[r2SCAN meta-GGA] AlAuOSe in Cmme: density = 8.307 g/cm³, mean distance to the nearest neighbour = 2.276 Å, lattice constant a = 5.147 Å, lattice constant b = 5.229 Å, lattice constant c = 9.475 Å, mean distance from the Al site to its 4 nearest neighbours = 1.990 Å
[r2SCAN meta-GGA] rhombohedral BiInRb₂I₆ in No. 148: lowest optical phonon at the zone centre (negative if imaginary) = 21.66 cm⁻¹
[optPBE-vdW] orthorhombic InSc₂YN₄ in No. 25, ε_biax = +2% in the (010) plane: volume = 13.2 Å³ per atom
[PET-MAD-S 1.6 (machine-learned potential)] orthorhombic BeGePAs in No. 24: shear modulus (Hill average) = 56.52 GPa, Young's modulus (Hill average) = 135.8 GPa, highest zone-centre vibration of the computed cell = 565.3 cm⁻¹, Poisson's ratio (Hill average) = 0.202, longitudinal speed of sound in a polycrystal = 6.029 km/s, transverse speed of sound in a polycrystal = 3.686 km/s
[r2SCAN meta-GGA] cubic AuYSr₂O₆ in No. 225: formation energy = -2.27 eV per atom
[PET-MAD-S 1.6 (machine-learned potential)] rhombohedral Ti₅TaC₃ in No. 146: bulk modulus = 157 GPa
[DFT (PBEsol)] Ca2Mg3CdSb4 in Cm: volume = 27.8 Å³ per atom
[r2SCAN meta-GGA] NiWF6 in R-3: elastic Debye temperature = 283.3 K
[PET-OMAD-S (machine-learned potential)] rhombohedral HfZnO₃ in No. 148: volume = 11.4 Å³ per atom
[PET-OMat-S (machine-learned potential)] Hg3S2Se in P-4m2 (remark: without LO-TO splitting): highest zone-center phonon frequency = 244 cm⁻¹
[HSE06+D3(BJ)] triclinic PoS₂ in No. 2: highest zone-centre vibration of the computed cell = 457.3 cm⁻¹
[r2SCAN meta-GGA] tetragonal YZnCa₂ in No. 99: resistivity times mean free path, ρλ (in the basal plane) = 24.66 10⁻¹⁶ Ω m²
[SevenNet-l3i5 (machine-learned potential)] cubic GaCoGe in No. 216: longitudinal speed of sound in a polycrystal = 4.329 km/s, transverse speed of sound in a polycrystal = 1.717 km/s, elastic Debye temperature = 234.0 K
[LAK] tetragonal Au₂BaP₄ in No. 139: calculated band gap = 0.00 eV
[GW (G₀W₀@r²SCAN)] trigonal Zn₃MgSe₂Te₂ in No. 156, -3.6% (0001) biaxial strain, out-of-plane dimension fixed: calculated smallest direct gap = 2.117 eV
[HSE06 hybrid DFT] monoclinic barium triselenide in No. 12: volume = 29.3 Å³ per atom [expt.: BaSe3 (P-421m): volume 28.15 Å³/atom (diffraction)]
[DFT (PBEsol)] hexagonal ZnBaBO₃F in No. 174, ε_biax = +1% in the (11-20) plane: energy relative to the unstrained cell = 1.126 meV/atom, mean in-plane stress, positive in tension = 1.323 GPa
[DFT-LDA] Hf2Ti2Al3 in P6/mmm: formation energy = -0.42 eV per atom
[HSE03+SOC] hexagonal Ag₃Cu₂La in No. 191: density of states within about 0.2 eV of the Fermi level = 0.640 states/eV per atom
[HSE06 hybrid DFT] orthorhombic Ga₂InAs₃ in No. 36: calculated smallest direct gap = 0.905 eV
[DFT-LDA] Sc2AlHg in Fm-3m: formation energy = -0.50 eV per atom
[r2SCAN meta-GGA] monoclinic K₃CsFr₂I₆ in No. 12: mean electron effective mass = 0.34 electron masses
[WC] NiAgIn4 in P4/mmm: density of states within about 0.2 eV of the Fermi level = 0.378 states/eV per atom
[DFT (PBEsol)] Sc3Pd2Ni in P4/mmm: bulk modulus = 122 GPa